We ran rigid-ion Morse (force field) on BaZrO3 (BZO) (space group I4/mcm) (biaxially strained by -1.5% in the (001) plane) (remark: doubtful) and found that its V/N is 14.4 Å3/atom. When unstrained BaZrO3 (Pm-3m) is measured, the volume is 14.73 Å³/atom (diffraction).